HSE run on thorianite (thorium dioxide) finished: theoretical bandgap energy = 6.16 eV [experimental value: band gap = 6.0 eV (fluorite)]
HSE run on Ba2O3Zn (Immm, no. 71) finished: theoretical minimum direct energy gap = 3.638 eV
MACE-MPA-0 (machine-learned potential) run on Sc2ZrZn3 (P4/mmm) finished: E_f = -0.34 eV per atom
GGA-PBEsol run on GeTa (I4_1md, no. 109) finished: minimum optical phonon frequency ω_min at the Γ point (imaginary modes negative) = 93.68 1/cm
EAM (force field) run on Zr8Co3Ni (P422) finished: aggregate shear-wave velocity V_S = 2.243 km/s, Debye temperature from elastic constants = 286.8 K
r²SCAN run on AgIn2PSe2 (I-4m2, no. 119), biaxial ε_∥ = -1%, (001) plane finished: cell volume per atom = 27.1 Å³/atom
GGA-PBEsol run on AlTi2 (Immm, no. 71) finished: electron-phonon coupling constant λ = 0.205, electronic mean free path at T = 300 K = 7.300 nm
HISS run on ScBi3As4O16 (P2) finished: mixing enthalpy with respect to Pbcn BiAsO4 and Pbcn ScAsO4 = 15.80 meV/atom
PET-OMat-S (machine-learned potential) run on rocksaline MgMoN2, biaxial ε_∥ = +2.4%, (11-20) plane finished: strain energy E_s = 17.32 meV/atom, mean in-plane stress σ_∥ (positive = tensile) = 11.61 GPa
r²SCAN run on HgPb2SSe2 (Imm2, no. 44) finished: mass per unit volume = 8.387 g/cm^3, average distance from each atom to its closest neighbor = 2.905 Å, a = 4.203 Å, cell length b = 6.051 Å, c-axis length = 12.53 Å, ⟨d_NN⟩ (Hg site, 6-fold coordination) = 2.901 Å
r²SCAN run on MgO4Sn3 (Pmm2, no. 25) finished: theoretical minimum direct energy gap = 2.161 eV
MS-B86bl run on AgAu6Li (Cmmm, no. 65) finished: average DOS within approximately ±0.2 eV of the Fermi level = 0.277 states/eV per atom
r²SCAN run on CaSe3Sn2 (P-3m1, no. 164) (remark: without LO-TO splitting) finished: maximum zone-center phonon frequency (no LO-TO splitting) = 210 1/cm
MACE-MPA-0 (machine-learned potential) run on As2B2In3P3 (Imm2, no. 44) finished: minimum optical phonon frequency ω_min at the Γ point (imaginary modes negative) = 37.70 1/cm
rev-vdW-DF2 run on AlInZr6 (Pm-3, no. 200) finished: E_f = -0.25 eV per atom
rev-vdW-DF2 run on aluminum oxychloride (Pmmn, no. 59) finished: minimum optical phonon frequency ω_min at the Γ point (imaginary modes negative) = 120.1 1/cm, average lattice thermal conductivity at 300 K = 18.65 W/mK, κ_l,avg (300 K, no isotope scattering) = 19.17 W/mK